First-principles data

MgGeN<sub>2</sub> (I-42d), ε<sub>biax</sub> = -2.4% in the (110) plane by revTPSS -> calculated band gap E<sub>g</sub> 2.79 eV [observed: MgGeN2 (Pna21): band gap = 4.28 eV (film, optical transmittance)]